Computed values

Formula  Symmetry  System  expt.  Method  Remark  Result
VWCO  R3m  -  -  PBEsol  doubtful: the cell is unstable against strain in DFT  elastic constant C11 253.3 GPa; elastic constant C12 228.1 GPa; elastic constant C13 88.63 GPa; elastic constant C33 130.8 GPa; elastic constant C44 -122.4 GPa
tetragonal SrC2  I4/mmm  -  -  PBEsol  -  elastic constant C11 89.55 GPa; elastic constant C12 32.53 GPa; elastic constant C13 15.19 GPa; elastic constant C33 196.3 GPa; elastic constant C44 -3.80 GPa
AgScS₂  R-3m  -  -  MACE-MPA-0 (machine-learned potential)  -  elastic constant C11 119.8 GPa; elastic constant C12 51.84 GPa; elastic constant C13 50.32 GPa; elastic constant C33 74.64 GPa; elastic constant C44 -9.15 GPa
HfAlCN  P3m1  -  -  PBEsol  doubtful: the cell is unstable against strain in DFT  elastic constant C11 434.9 GPa; elastic constant C12 117.1 GPa; elastic constant C13 11.05 GPa; elastic constant C33 592.8 GPa; elastic constant C44 -89.12 GPa
D03 Cu₃Sb  -  -  -  PBEsol  doubtful: the cell is unstable against strain in DFT  elastic constant C11 88.65 GPa; elastic constant C12 138.7 GPa; elastic constant C44 9.42 GPa
RhAgCu₂  P4/mmm  -  -  MACE-MPA-0 (machine-learned potential)  -  elastic constant C11 245.8 GPa; elastic constant C12 38.94 GPa; elastic constant C13 132.3 GPa; elastic constant C33 180.4 GPa; elastic constant C44 83.52 GPa
LaI₃  Fm-3m  -  -  PBEsol  -  elastic constant C11 42.50 GPa; elastic constant C12 44.66 GPa; elastic constant C44 29.57 GPa
NbW₃  Pm-3m  -  -  r²SCAN  doubtful: the cell is unstable against strain in DFT  elastic constant C11 -122.3 GPa; elastic constant C12 451.8 GPa; elastic constant C44 -258.7 GPa
TiWHfC  P-6m2  -  -  PET-OMAD-S (machine-learned potential)  -  elastic constant C11 144.7 GPa; elastic constant C12 245.0 GPa; elastic constant C13 95.95 GPa; elastic constant C33 259.0 GPa; elastic constant C44 28.28 GPa
Ta₃Ni  Pm-3m  -  -  PBEsol  doubtful: the cell is unstable against strain in DFT  elastic constant C11 143.2 GPa; elastic constant C12 239.8 GPa; elastic constant C44 59.44 GPa
TiTaCu₂  Fm-3m  -  -  PET-MAD-S 1.6 (machine-learned potential)  -  elastic constant C11 121.3 GPa; elastic constant C12 178.3 GPa; elastic constant C44 46.65 GPa
RbAuTe  P6₃/mmc  -  -  PBEsol  -  elastic constant C11 82.09 GPa; elastic constant C13 10.95 GPa; elastic constant C33 30.72 GPa; elastic constant C44 11.22 GPa
C  R-3m  at 3 GPa  -  rev-vdW-DF2  -  elastic constant C11 1073 GPa; elastic constant C12 234.7 GPa; elastic constant C13 -4.69 GPa; elastic constant C33 73.12 GPa
BeAl₂C₂  P-3m1  -  -  PBEsol  doubtful: the cell is unstable against strain in DFT  elastic constant C11 332.2 GPa; elastic constant C12 161.7 GPa; elastic constant C13 70.18 GPa; elastic constant C33 221.8 GPa; elastic constant C44 43.20 GPa
Ag₃Au  Fm-3m  at the lattice parameters of Li₃Au  -  PET-OMAD-S (machine-learned potential)  -  elastic constant C11 223.2 GPa; elastic constant C12 239.9 GPa; elastic constant C44 118.0 GPa
TiWCo₆  P-6m2  -  -  EAM (force field)  -  elastic constant C11 149.0 GPa; elastic constant C12 274.3 GPa; elastic constant C13 112.1 GPa; elastic constant C33 304.0 GPa; elastic constant C44 41.40 GPa
CuZn  Pm-3m  at the lattice parameters of AuZn  unstrained CuZn (Pm-3m): C11 = 129 GPa (298 K, adiabatic), C44 = 82.4 GPa (single crystal); unstrained CuZn (beta-brass, Pm-3m): C12 = 109.1 GPa (single crystal, 298 K, ultrasonic pulsing)  SevenNet-0 (machine-learned potential)  -  elastic constant C11 10.37 GPa; elastic constant C12 21.00 GPa; elastic constant C44 8.77 GPa
tetragonal perovskite PbTiO₃  -  under biaxial strain of +2.4% in the (001) plane  unstrained PbTiO3 (perovskite, P4mm): C11 = 235 GPa (300 K, Brillouin scattering); unstrained PbTiO3 (tetragonal, P4mm): C12 = 90 GPa, C13 = 70 GPa, C33 = 66 GPa, C44 = 69 GPa  PBEsol  -  elastic constant C11 228.9 GPa; elastic constant C12 91.24 GPa; elastic constant C13 68.12 GPa; elastic constant C33 91.87 GPa; elastic constant C44 -147.4 GPa
TaWCu₂  Fm-3m  -  -  PBEsol  doubtful: the cell is unstable against strain in DFT  elastic constant C11 81.86 GPa; elastic constant C12 304.3 GPa; elastic constant C44 94.42 GPa
TlCl  Fm-3m  at the lattice parameters of CsCl  -  PBE  -  elastic constant C11 2.09 GPa; elastic constant C12 3.95 GPa; elastic constant C44 5.62 GPa
AgNiAl₃  P3m1  -  -  EAM (force field)  -  elastic constant C11 60.21 GPa; elastic constant C12 89.91 GPa; elastic constant C13 60.46 GPa; elastic constant C33 137.3 GPa; elastic constant C44 7.80 GPa
Nb₃Au₅  Im-3m  -  -  LDA  doubtful: the cell is unstable against strain in DFT  elastic constant C11 165.2 GPa; elastic constant C12 223.1 GPa; elastic constant C44 68.93 GPa
ordered Mg₀.₅Zn₀.₅Se  R-3m  -  -  PBE  -  elastic constant C11 105.0 GPa; elastic constant C12 55.04 GPa; elastic constant C13 37.02 GPa; elastic constant C33 122.4 GPa; elastic constant C44 13.70 GPa
TiCoIr₂  P4mm  -  -  PBEsol  doubtful: the cell is unstable against strain in DFT  elastic constant C11 122.5 GPa; elastic constant C12 426.9 GPa; elastic constant C13 208.3 GPa; elastic constant C33 401.9 GPa; elastic constant C44 98.53 GPa
VMoSi  F-43m  -  -  PET-OMat-S (machine-learned potential)  -  elastic constant C11 118.2 GPa; elastic constant C12 140.1 GPa; elastic constant C44 2.02 GPa
C15 ZrV2  Fd-3m  -  -  PET-OMAD-S (machine-learned potential)  -  elastic constant C11 119.5 GPa; elastic constant C12 126.0 GPa; elastic constant C44 0.51 GPa
AuAg₂Sb  P3m1  -  -  SevenNet-0 (machine-learned potential)  doubtful: it relaxed to a cell whose proportions differ from the given one's by over 8%  elastic constant C11 69.21 GPa; elastic constant C12 69.80 GPa; elastic constant C13 72.83 GPa; elastic constant C33 115.2 GPa; elastic constant C44 4.54 GPa
AlBP₂  P3m1  -  -  PET-OMAD-S (machine-learned potential)  -  elastic constant C11 155.3 GPa; elastic constant C12 50.55 GPa; elastic constant C13 75.99 GPa; elastic constant C33 233.1 GPa; elastic constant C44 -107.6 GPa
LiHgN  F-43m  -  -  LDA  doubtful: the cell is unstable against strain in DFT  elastic constant C11 178.3 GPa; elastic constant C12 63.53 GPa; elastic constant C44 -53.16 GPa
PtCu₂Al  Fm-3m  -  -  PET-OMAD-S (machine-learned potential)  doubtful: the cell is unstable against strain in DFT  elastic constant C11 147.9 GPa; elastic constant C12 182.6 GPa; elastic constant C44 86.94 GPa
beta-NaN₃  -  -  -  PET-OMAD-S (machine-learned potential)  -  elastic constant C11 30.87 GPa; elastic constant C12 11.38 GPa; elastic constant C13 20.39 GPa; elastic constant C33 88.31 GPa; elastic constant C44 -3.44 GPa
Re₃Os  Pm-3n  -  -  PET-OMat-S (machine-learned potential)  -  elastic constant C11 581.6 GPa; elastic constant C12 225.9 GPa; elastic constant C44 -7.98 GPa